First-principles data

According to MACE-MPA-0 (machine-learned potential), CoRu3Sc2 (R-3m) has a V/N of 15.9 Å³ per atom.
When VScO4 (I41/amd) is measured, the volume is 11.72 Å³/atom (diffraction). According to DFT-r2SCAN, zircon-type VScO4 has a V/N of 11.8 Å³ per atom.